Calculated properties

PW91 run on orthorhombic Sn2Pb4S4TeSe (Amm2) finished: theoretical band gap Eg = 0.8 eV
PBE+D3(BJ) run on InGa3TeSe3 (P3m1) finished: theoretical band gap Eg = 0.4 eV
r2SCAN run on fluorite-type CoSi2 (Fm-3m), pressure: 4 GPa finished: theoretical band gap Eg = 0.0 eV
PW91 run on alpha-Si3N4 finished: theoretical band gap Eg = 4.6 eV; vs observed: optical gap = 5.6 eV (powder, diffuse reflectance edge)
LDA run on wurtzite InSb (P63mc), initial space group Cmc21 finished: theoretical band gap Eg = 0.0 eV; vs observed: InSb (ZnS type, F-43m): band gap = 0.17 eV (298 K)
rev-vdW-DF2 run on trigonal Al5BN6 (P3m1) finished: theoretical band gap Eg = 4.2 eV
HSE06@PBE run on cubic K2SeBr6 (Fm-3m), pressure: 3 GPa finished: theoretical band gap Eg = 2.1 eV
PBE0@PBE run on moissanite-6H (SiC), +1.2% equibiaxial strain in (11-20) finished: theoretical band gap Eg = 3.5 eV; vs observed: unstrained SiC (6H, P63mc): band gap = 2.86 eV (300 K)
PBEsol run on tetragonal PtRh (P4/mmm), +1.6% equibiaxial strain in (110) finished: theoretical band gap Eg = 0.0 eV
rSCAN run on trigonal ScAlO3 (P3m1) finished: theoretical band gap Eg = 3.9 eV
PBEsol run on ZrSSe, sheet finished: theoretical band gap Eg = 0.8 eV
LDA run on cubic ordered InSe0.75S0.25 (Pm-3m), uniaxial strain ε = +1.5% along [111] finished: theoretical band gap Eg = 0.0 eV
PBEsol run on Cd3PbS4 (Pm-3m) finished: theoretical band gap Eg = 0.0 eV
SCAN run on CsCu2I3 (Cmcm), +2.25% biaxial strain in the (010) plane finished: theoretical band gap Eg = 2.5 eV
HSE03 run on rhombohedral GaP (R-3m) finished: theoretical band gap Eg = 1.3 eV; vs observed: GaP (zincblende, F-43m): band gap = 2.25 eV (300 K)
HSE06@PBE run on tetragonal ZrPbO3 (P4mm), -1% equibiaxial strain in (001) finished: theoretical band gap Eg = 3.2 eV
optB88-vdW run on TiMoSi2 (Pmc21) finished: theoretical band gap Eg = 0.0 eV
B3LYP run on tetragonal BaTiO3 (P4mm) finished: theoretical band gap Eg = 3.7 eV; vs observed: band gap = 3.3 eV (n-type)
PBE0@PBE run on monoclinic NbYO4 (P2/c), Pc before optimization finished: theoretical band gap Eg = 6.1 eV; vs observed: NbYO4 (monoclinic fergusonite, C2/c): band gap = 4.56 eV (powder, 300 K, diffuse reflectance)
PW91 run on cubic perovskite TaLiO3 finished: theoretical band gap Eg = 2.4 eV; vs observed: TaLiO3 (R3c): band gap = 4.8 eV
SCAN run on tetragonal Ga2NAs (P-4m2), shear strain of +2.25% between the [001] and [110] directions finished: theoretical band gap Eg = 0.0 eV
TPSS run on cubic TiPbO3 (Pm-3m), Pmmm initial structure finished: theoretical band gap Eg = 1.6 eV
HSE06 run on wurtzite MgTe, pressure: 1.5 GPa finished: theoretical band gap Eg = 3.3 eV; vs observed: MgTe (β, wurtzite, P63mc) at ambient pressure: band gap = 3.49 eV (direct)
B3LYP run on Ag2Cu2OS (Cmm2) finished: theoretical band gap Eg = 2.3 eV